Formula	Symmetry	System	Functional	Remark	Result	observed
rhombohedral bismuth ruthenium iron oxide Bi$_2$RuFeO$_6$	R3	-1% biaxial strain in the (0001) plane	DFT (PBEsol)	-	unit-cell edge length a 5.562 Å; unit-cell parameter c 13.56 Å; volumetric mass density 9.203 g/cc; average nearest-neighbour interatomic distance 2.061 Å; d$_{min}$(Fe–first shell) 1.962 Å; longest Fe–neighbour distance in the first coordination sphere 2.105 Å	-
HfZr3TiN5	Cm	+1.2% uniaxial strain along [001]	DFT (PBEsol)	-	unit-cell edge length a 10.50 Å; lattice constant b 3.162 Å; unit-cell parameter c 7.858 Å; volumetric mass density 8.368 g/cc; average nearest-neighbour interatomic distance 2.208 Å; d$_{min}$(N–first shell) 2.165 Å	-
tetragonal tungsten molybdenum silicide WMoSi$_4$	I4$_1$/amd	-	DFT (r2SCAN)	-	unit-cell edge length a 4.539 Å; unit-cell parameter c 15.62 Å; volumetric mass density 8.092 g/cc; average nearest-neighbour interatomic distance 2.585 Å	-
Ta$_4$AlC$_3$ MAX phase	-	-2.4% biaxial strain in the (0001) plane	DFT (r2SCAN)	-	unit-cell edge length a 3.050 Å; unit-cell parameter c 24.60 Å; volumetric mass density 13.18 g/cc; average nearest-neighbour interatomic distance 2.257 Å; d$_{min}$(Ta–first shell) 2.147 Å; longest Ta–neighbour distance in the first coordination sphere 2.218 Å	unstrained Ta4AlC3 (MAX phase, P63/mmc): a = 3.08, c = 23.7 Å; unstrained Ta4AlC3 (β, 413 MAX phase, P63/mmc): density = 13.36 g/cm³ (theoretical density from lattice parameters)
perovskite BaZrS$_3$	-	-4.5% biaxial strain in the (010) plane	DFT (PBE)	-	unit-cell edge length a 6.845 Å; lattice constant b 10.51 Å; unit-cell parameter c 6.711 Å; volumetric mass density 4.469 g/cc; average nearest-neighbour interatomic distance 2.641 Å; d$_{min}$(Ba–first shell) 3.117 Å	BaZrS3 (Pnma): a = 7.06, b = 9.981, c = 7.025 Å (on the paper's own axes)
trigonal Cu$_4$Cl$_3$Br	P3m1	-1.2% uniaxial strain along [1-100]	DFT (PBEsol)	-	unit-cell edge length a 3.742 Å; unit-cell parameter c 12.56 Å; volumetric mass density 4.757 g/cc; average nearest-neighbour interatomic distance 2.290 Å; d$_{min}$(Cu–first shell) 2.241 Å; longest Cu–neighbour distance in the first coordination sphere 2.411 Å	-
rhombohedral SnBiSbTe$_4$	R3m	-	rev-vdW-DF2	-	unit-cell edge length a 4.407 Å; unit-cell parameter c 41.60 Å; volumetric mass density 6.835 g/cc; average nearest-neighbour interatomic distance 3.105 Å	-
orthorhombic zirconium oxide ZrO$_2$	Pca2$_1$	-	DFT (PBE)	-	unit-cell edge length a 5.325 Å; lattice constant b 5.103 Å; unit-cell parameter c 5.131 Å; volumetric mass density 5.870 g/cc; average nearest-neighbour interatomic distance 2.079 Å; d$_{min}$(Zr–first shell) 2.048 Å	a = 5.26, b = 5.068, c = 5.077 Å (diffraction, on the paper's own axes); ZrO2 (baddeleyite, P21/c): density = 5.826 g/cm³
Pb$_3$SO$_6$	-	two-dimensional (2D) nanosheet	DFT (PBEsol)	-	unit-cell edge length a 5.762 Å; lattice constant b 7.105 Å; average nearest-neighbour interatomic distance 1.890 Å; vertical height h between the lowest and highest atoms 6.495 Å	-
monoclinic chromium molybdenum oxide CrMoO$_6$	P2$_1$/m	-	rev-vdW-DF2	-	unit-cell edge length a 4.041 Å; lattice constant b 3.575 Å; unit-cell parameter c 13.65 Å; volumetric mass density 4.109 g/cc; average nearest-neighbour interatomic distance 1.710 Å; interaxial angle β in the conventional cell 90.25 °	-
bismuth telluride Bi$_2$Te$_3$	-	two-dimensional (2D) nanosheet	DFT (PBEsol)	-	unit-cell edge length a 4.337 Å; average nearest-neighbour interatomic distance 3.076 Å; vertical height h between the lowest and highest atoms 7.507 Å	-
kesterite Cu2ZnSnSe4	I-4	-1.5% uniaxial strain along [001]	DFT (PBE)	-	unit-cell edge length a 5.802 Å; unit-cell parameter c 11.35 Å; volumetric mass density 5.449 g/cc; average nearest-neighbour interatomic distance 2.466 Å; d$_{min}$(Sn–first shell) 2.618 Å; longest Sn–neighbour distance in the first coordination sphere 2.618 Å	Cu2ZnSnSe4 (tetragonal, I-4): a = 5.695, c = 11.348 Å (single crystal, grown by chemical transport); unstrained Cu2ZnSnSe4 (tetragonal, I-4): density = 5.689 g/cm³
tetragonal praseodymium iron rhodium boride Pr$_3$Fe$_4$RhB$_2$	P4/mbm	-	DFT (PBE)	-	unit-cell edge length a 10.11 Å; unit-cell parameter c 3.315 Å	-
hexagonal tungsten molybdenum sulfide WMoS$_4$	P$\bar{6}$m2	-	rev-vdW-DF2	-	unit-cell edge length a 3.169 Å; unit-cell parameter c 12.37 Å; volumetric mass density 6.300 g/cc; average nearest-neighbour interatomic distance 2.413 Å	-
rhombohedral zinc indium aluminum oxide Zn$_3$InAlO$_6$	R3m	at 2.5 GPa	DFT (PBEsol)	-	unit-cell edge length a 3.280 Å; unit-cell parameter c 41.49 Å; volumetric mass density 5.594 g/cc; average nearest-neighbour interatomic distance 1.965 Å; d$_{min}$(O–first shell) 1.919 Å; longest O–neighbour distance in the first coordination sphere 2.154 Å	-
WMoO6	P4/mmm	at 3 GPa	DFT (PBE)	-	unit-cell edge length a 5.388 Å; unit-cell parameter c 3.810 Å; volumetric mass density 5.642 g/cc; average nearest-neighbour interatomic distance 1.902 Å; d$_{min}$(W–first shell) 1.905 Å; longest W–neighbour distance in the first coordination sphere 1.910 Å	-
orthorhombic tantalum niobium phosphide TaNb$_2$P$_3$	Fdd2	+1.5% biaxial strain in the (001) plane	DFT (PBEsol)	-	unit-cell edge length a 4.760 Å; lattice constant b 14.28 Å; unit-cell parameter c 11.13 Å; volumetric mass density 8.073 g/cc; average nearest-neighbour interatomic distance 2.522 Å; d$_{min}$(P–first shell) 2.521 Å	-
NdFe2Co2Ge2	Pnnm	-	DFT (PBE)	-	unit-cell edge length a 6.740 Å; lattice constant b 7.808 Å; unit-cell parameter c 4.027 Å	-
orthorhombic scandium indium aluminum nitride Sc$_2$InAl$_2$N$_5$	Immm	-	DFT (r2SCAN)	-	unit-cell edge length a 3.094 Å; lattice constant b 4.439 Å; unit-cell parameter c 15.40 Å; volumetric mass density 5.162 g/cc; average nearest-neighbour interatomic distance 2.122 Å; d$_{min}$(Sc–first shell) 2.130 Å	-
NbP	I41md	-	DFT (PBE)	-	unit-cell edge length a 3.344 Å; unit-cell parameter c 11.46 Å; volumetric mass density 6.422 g/cc; average nearest-neighbour interatomic distance 2.544 Å	a = 3.33, c = 11.38 Å (NbAs type), density = 6.5 g/cm³ (tetragonal, 298 K)
rhombohedral Hf$_5$SiN$_8$	R$\bar{3}$m	at 5 GPa	DFT (PBEsol)	-	unit-cell edge length a 6.273 Å; unit-cell parameter c 14.72 Å; volumetric mass density 10.25 g/cc; average nearest-neighbour interatomic distance 2.013 Å; d$_{min}$(Hf–first shell) 1.969 Å; longest Hf–neighbour distance in the first coordination sphere 2.154 Å	-
TaSnPt2Se8	P2/m	-	r²SCAN+D3(BJ)	-	unit-cell edge length a 5.798 Å; lattice constant b 7.577 Å; unit-cell parameter c 6.319 Å; volumetric mass density 7.906 g/cc; average nearest-neighbour interatomic distance 2.557 Å; interaxial angle β in the conventional cell 90.61 °	-
InCr$_2$FeO$_4$Cl$_4$	-	two-dimensional (2D) nanosheet	DFT (PBE)	not the ground state	unit-cell edge length a 3.905 Å; lattice constant b 6.675 Å; average nearest-neighbour interatomic distance 2.152 Å; vertical height h between the lowest and highest atoms 5.325 Å	-
orthorhombic W$_2$SO$_9$	Cmmm	at 3 GPa	DFT (PBE)	-	unit-cell edge length a 7.243 Å; lattice constant b 11.65 Å; unit-cell parameter c 3.751 Å; volumetric mass density 5.707 g/cc; average nearest-neighbour interatomic distance 1.771 Å; d$_{min}$(O–first shell) 1.609 Å	-